Computed values

Ti4CoCu8Al3 [P4/mmm], at 12 GPa by HSE06 (remark: doubtful: the cell isn't fully relaxed) => computed electronic band gap 0.00 eV
Sr2CaPBi [P4/mmm, no. 123] by PET-OMAD-S (machine-learned potential) => modulus of rigidity (Hill average) 23.91 GPa, E_VRH 58.49 GPa, elastic modulus C11 89.57 GPa, elastic modulus C12 5.03 GPa, elastic modulus C13 9.21 GPa, elastic modulus C33 90.64 GPa
SeOH2 [Pca21, no. 29], at 6 GPa by TASK => computed electronic band gap 2.83 eV
MnNi2Al [P4/mmm, no. 123] by PBEsol+DMFT => long-time d-shell moment in the paramagnet (maximum over sites) 3.338 μB, instantaneous d-shell moment (maximum over sites) 3.521 μB
Hf5Mn4Co [P4/mmm, no. 123], on the lattice of Hf5Ru4Co by HSE12s => computed electronic band gap 0.00 eV
Na3AlF6 [I4/mmm] by PBEsol (remark: doubtful) => harmonic mean of the directional hole effective masses 5.436 m_0
C2N4O4S3 [C2/c, no. 15], -3% biaxial strain in the (001) plane, other dimensions held by DD-r2SCANH => computed lowest direct band-gap energy E_dir 3.837 eV
CsRbNaYCl6 [F-43m], -1.6% biaxial strain in the (001) plane by PBEsol => atomic volume 29.1 A^3/atom
Cr2ZrS4 [C2/m], spins alternating (001) planes by HSE06 => largest on-site spin moment 3.369 μB
CrPt2Cd [P4/mmm, no. 123], -1.2% uniaxial strain along [110] by r2SCAN => unit cell dimension a 2.836 Å, c 7.773 Å, density 14.73 g cm⁻³, mean nearest-neighbour distance 2.709 Å, shortest Pt–X distance (X in the first shell) 2.666 Å, maximum first-shell bond length around platinum 2.922 Å
InSe [C2/m], -0.5% biaxial strain in the (100) plane by rVV10 (remark: doubtful: it relaxed to a cell whose proportions differ from the given one's by over 8%) => computed electronic band gap 0.56 eV [lab value: unstrained InSe (layered bulk crystal, polytype not specified, R3m): band gap 1.35 eV (optical transmission)]
MgZnSe2 [Pmc21, no. 26] by PBEsol => formation energy per atom -0.93 eV/atom